First-principles data

MgZnO₂ (space group P3m1) was studied in GW (G₀W₀@PBE), where its calculated minimum direct band gap equals 3.515 eV. Measurements on MgZnO2 (alloy, P63mc) find a band gap of 4.5 eV (film).

Within GW (G₀W₀@PBE), T2-MgAl₂C₂ (uniaxially strained by -3% along [11-20]) is found to have a calculated minimum direct band gap of 3.530 eV.

NbMo (space group P4/nmm) (superlattice period 2 + 2) was studied in MACE-MPA-0 (machine-learned potential), where its ΔEf equals -0.1 eV/atom.

Within PBEsol, NbRh3 (space group Pm-3m) is found to have a mass density of 11.74 g/cm³, a ⟨dNN⟩ of 2.718 Å, a lattice constant a of 3.844 Å and an average distance from the Rh site to its 12 nearest neighbors of 2.718 Å. Experimentally, it has a = 3.865 Å (L1_2).

Within PBEsol, Al₃BN₄ (space group P-43m) is found to have a ΔEf of -1.2 eV/atom.

Ti2CGe MAX phase (space group P63/mmc) (+1.5% uniaxial strain along [0001], other dimensions held) was studied in PBEsol, where its ab-plane electron-phonon resistivity at 300 K equals 15.43 μΩ·cm, its phonon contribution to the c-axis resistivity at 300 K equals 19.57 μΩ·cm, its electron-phonon mass enhancement parameter λ equals 0.312 and its electronic mean free path at T = 300 K equals 8.547 nm. As measured, unstrained Ti2CGe (211 MAX phase, P63/mmc) has a resistivity of 30 μΩ cm (300 K).

Within revTPSS, WNbCSi (space group Pmm2) (remark: doubtful: it includes the strain energy of another functional's geometry) is found to have a ΔEf of -0.1 eV/atom.

Within AM05, alpha-Sn (space group Fd-3m) (at 2 GPa) is found to have a cell volume per atom of 34 Å³ per atom. Experiment gives Sn (Fd-3m) at ambient pressure a volume of 34.19 Å³/atom (diffraction).

LiMgAgSn (space group F-43m) was studied in PET-OMAD-S (machine-learned potential), where its bulk elastic modulus equals 56 GPa.

Hf₂Ge (space group I4/mcm) ((001) biaxial strain, ε = -2.4%) was studied in PBEsol, where its strain energy per atom equals 21.63 meV atom⁻¹ and its direction-averaged in-plane stress σip (positive for tension) equals -7.591 GPa.

Within PET-OMAD-S (machine-learned potential), cubic ZnS (under 2.5 GPa pressure) is found to have a cell volume per atom of 19 Å³ per atom. As measured, ZnS (F-43m) at ambient pressure has a volume of 19.84 Å³/atom (diffraction).

Ta₂NbRu₃ (space group P4/mmm) was studied in PBEsol, where its electronic density of states near the Fermi level (within about 0.2 eV) equals 0.742 states/eV per atom, its Hill-averaged shear modulus GH equals 81.23 GPa, its isotropic Young's modulus in the Voigt–Reuss–Hill (VRH) scheme equals 219.6 GPa, its stiffness matrix element C11 equals 383.9 GPa, its stiffness matrix element C12 equals 150.8 GPa and its stiffness matrix element C13 equals 199.7 GPa.

Within PBE, hexagonal diamond Si ((10-10) biaxial strain, ε = +3%) is found to have a strain energy per atom of 22.55 meV atom⁻¹ and a direction-averaged in-plane stress σip (positive for tension) of 5.617 GPa.

ZrTaB₂ (space group P4/mmm) (lattice parameters set to ZrTaC₂ values) was studied in PW91, where its electronic density of states near the Fermi level (within about 0.2 eV) equals 0.293 states/eV per atom and its Fermi-surface average of vF equals 8.091 10⁵ m/s.

SrPd₂As₂ (space group Fmmm) was studied in PBE, where its electronic density of states near the Fermi level (within about 0.4 eV) equals 0.417 states/eV per atom.

Within PET-MAD-S 1.6 (machine-learned potential), TaSiGe₂ (space group R-3m) (remark: doubtful: it relaxed to a cell whose proportions differ from the given one's by over 8%) is found to have a ΔEf of 0.3 eV/atom.

Within LDA, NbW₂ (space group I4/mmm) (remark: without LO-TO splitting) is found to have a highest phonon wavenumber at q = 0 (without LO–TO splitting) of 255 cm⁻¹.

CaPd₂Si₂ (space group I4/mmm) was studied in r²SCAN, where its electronic density of states near the Fermi level (within about 0.2 eV) equals 0.499 states/eV per atom.

Within PET-OMat-S (machine-learned potential), ScAuGe (space group P6₃mc) is found to have a cell volume per atom of 19 Å³ per atom. Measurements on it find a volume of 18.34 Å³/atom (diffraction).

Within revPBE, HfSiC₂ (space group P3m1) ((0001) biaxial strain, ε = -0.8%) is found to have a cell volume per atom of 13 Å³ per atom.

GaAlP₂ (space group P-4m2) was studied in PBE+D3, where its lowest optical phonon frequency at Γ (imaginary shown as negative) equals 118.7 cm⁻¹, its average ε∞ equals 9.257 and its n∞ (orientational average) equals 3.043.

LaTe (space group P6₃/mmc) was studied in r²SCAN, where its ab-plane electron-phonon resistivity at 300 K equals 58.94 μΩ·cm, its phonon contribution to the c-axis resistivity at 300 K equals 25.09 μΩ·cm, its electron-phonon mass enhancement parameter λ equals 0.283 and its electronic mean free path at T = 300 K equals 6.729 nm. Experimentally, LaTe (NaCl type, Fm-3m) has a resistivity of 50 μΩ cm.

AuPd₂In (space group P3m1) was studied in PET-OMat-S (machine-learned potential), where its ΔEf equals -0.1 eV/atom.

zinc-blende ZnTe ((001) biaxial strain, ε = +1%) was studied in WC, where its calculated minimum direct band gap equals 1.113 eV. In the lab, unstrained ZnTe (F-43m) shows a band gap of 2.26 eV.

Within PBEsol, cubic CdF₂ (uniaxially strained by -1% along [001]) is found to have a cell volume per atom of 13 Å³ per atom. Experimentally, unstrained CdF2 (Fm-3m) has a volume of 13.03 Å³/atom (diffraction).

fluorite-type BaCl₂ was studied in PBEsol, where its cell volume per atom equals 32 Å³ per atom. Experiment gives it a volume of 32.95 Å³/atom (diffraction).

HfMoSi (space group P3m1) was studied in PBE, where its ΔEf equals -0.1 eV/atom.

Within PET-OMAD-S (machine-learned potential), VNbC (space group P3m1) is found to have a cell volume per atom of 12 Å³ per atom.

Within PBE, A15 Nb₃Ga (space group Pm-3n) is found to have an electronic density of states near the Fermi level (within about 0.2 eV) of 1.505 states/eV per atom.

GeSi₃ (space group P-4m2) was studied in r²SCAN, where its cell volume per atom equals 21 Å³ per atom.

zinc-blende BAs ((001) biaxial strain, ε = -1.2%) was studied in PBEsol, where its harmonic mean of the directional hole effective masses equals 0.229 mₑ, its Hill-averaged shear modulus GH equals 131.2 GPa, its isotropic Young's modulus in the Voigt–Reuss–Hill (VRH) scheme equals 305.4 GPa, its strain energy per atom equals 4.013 meV atom⁻¹ and its direction-averaged in-plane stress σip (positive for tension) equals -3.910 GPa. In experiments on unstrained BAs (cubic, F-43m), the shear modulus is 128 GPa and the Young's modulus is 388 GPa (single crystal).

Within PBEsol, AgZnP (space group F-43m) is found to have a calculated energy gap of 0.0 eV.